Computed values

| formula | symmetry | case | theory | V/N [Å³ per atom] | experiment |
|---|---|---|---|---|---|
| tetragonal Ni-Cu-In compound NiCuIn4 | #123 | at 3 GPa | PBEsol | 19 | - |
| rhombohedral BiFeTiNaO6 | #146 | - | r2SCAN | 11 | - |
| tetragonal In-Ag-Cu-Sn compound InAgCu2Sn8 | #139 | - | PBEsol | 25 | - |
| monoclinic ZnCa2C3N6 | #12 | at 16 GPa | HSE06 | 11 | - |
| hexagonal RbIBr2 | #194 | - | r2SCAN | 55 | - |
| Mg2NbAg3 | P4/mmm | - | PBEsol | 17 | - |
| chalcopyrite InCuTe2 | - | uniaxially strained by -1% along [100] | r²SCAN+SOC | 30 | unstrained InCuTe2 (I-42d): volume 29.33 Å³/atom (diffraction) |
| 8H-SiC | - | biaxial ε∥ = +1%, (0001) plane | GFN1-xTB (tight binding) | 11 | unstrained SiC (8-layer polytype, P63mc): volume 10.34 Å³/atom (diffraction) |
| tetragonal ordered Sn0.5Si0.5P | #122 | - | HSE06 | 21 | - |
| tetragonal cesium thallium tantalum selenide (Cs2TlTaSe4) | #121 | - | r2SCAN | 38 | - |
| cubic Ba-Ti-Ir-In compound BaTiIrIn | #216 | - | N12 | 21 | - |
| MoGe2 | P6222 | - | CHGNet 0.3.0 (machine-learned potential) | 15 | MoGe2 (Pnma): volume 15.65 Å³/atom (diffraction) |
| hexagonal Nb4B2SnTe | #187 | - | PBEsol | 16 | - |
| monoclinic Sn2Pb4S2TeSe3 | #5 | - | PET-OMat-S (machine-learned potential) | 29 | - |
| rhombohedral lanthanum bromide (LaBr2) | #160 | - | HSE06+D3(BJ) | 32 | LaBr2 (P63/mmc): volume 33.71 Å³/atom (diffraction) |
| YOsGe3 | I4mm | - | PET-OMat-S (machine-learned potential) | 20 | - |
| tetragonal Ba-Sr-Ag compound BaSrAg | #107 | - | r²SCAN+rVV10 | 40 | - |
| IrAlCu6 | P4/mmm | - | PET-MAD-S 1.6 (machine-learned potential) | 12 | - |
| trigonal manganese gallium germanide (Mn2Ga2Ge) | #164 | - | SevenNet-0 (machine-learned potential) | 15 | - |
| MgZnO2 | P-6m2 | +2% biaxial strain in the (10-10) plane | PBEsol | 11 | - |
| trigonal indium gallium arsenide (InGa5As6) | #157 | uniaxially strained by -3% along [11-20] | GFN1-xTB (tight binding) | 24 | - |
| cubic Nb-Ru-Ni-Al compound NbRuNiAl | #216 | - | PBEsol | 14 | - |
| monoclinic AlGa3P2Bi2 | #5 | - | r2SCAN | 25 | - |
| Ca2HgGe | Fm-3m | - | TPSS | 26 | - |
| monoclinic ordered Ta0.5Nb0.5Mo | #6 | - | PET-OMat-S (machine-learned potential) | 17 | - |
| La2AuAl7 | P-4m2 | - | SCAN | 21 | - |
| orthorhombic ordered Ga0.5Al0.5Sb | #31 | - | PBEsol | 29 | - |
| beta-AuTi3 | #223 | - | vdW-DF-C09 | 16 | volume 16.54 Å³/atom (diffraction) |
| monoclinic At2Br | #5 | - | LDA | 39 | - |
| hexagonal rhenium boride (ReB2) | #194 | - | r²SCAN+rVV10 | 9 | - |
| orthorhombic CaB2Te4 | #66 | - | r2SCAN | 27 | - |
| trigonal cesium strontium indium chloride (CsSrInCl6) | #149 | - | vdW-DF3-opt2 | 35 | - |